First-principles data

L10 CoPt [P4/mmm], at 4.5 GPa by PBE -> DOS within ~0.2 eV of EF 1.047 states/eV per atom, average Fermi velocity 4.008 10⁵ m/s, spin polarization near EF -61.14 %, highest spin magnetic moment among all atomic sites 1.823 μ_B; vs expt.: CoPt (P4/mmm): ordered moment = 1.7 μB (for Co, on a powder)
HfTa3 [Cmmm, orthorhombic], +3% uniaxial strain along [001] by LAK -> DOS within ~0.2 eV of EF 1.379 states/eV per atom
TiAl3N4 [P-43m] by LAK -> DOS within ~0.2 eV of EF 0.539 states/eV per atom
CsCl-type CoTi by PBEsol (remark: doubtful) -> DOS within ~0.2 eV of EF 1.006 states/eV per atom, spin polarization near EF 22.11 %, G_VRH 59.93 GPa, Young's modulus E in the Hill approximation 161.9 GPa, C11 245.2 GPa; vs expt.: shear modulus = 54 GPa, Young's modulus = 143 GPa, C11 = 203 GPa (rectangular parallelepiped resonance)
In5Sn [R32, rhombohedral] by optB88-vdW -> DOS within ~0.2 eV of EF 0.508 states/eV per atom
PdNiAg2 [Pmmm, orthorhombic], -0.8% biaxial strain in the (010) plane by PBE (remark: doubtful) -> DOS within ~0.2 eV of EF 0.946 states/eV per atom, spin polarization near EF -54.49 %
CuPt-ordered InSb0.5As0.5 by LDA (remark: doubtful) -> DOS within ~0.2 eV of EF 0.030 states/eV per atom
InGaNSb [P3m1, trigonal], +1% biaxial strain in the (0001) plane, other dimensions held by LDA -> DOS within ~0.2 eV of EF 0.213 states/eV per atom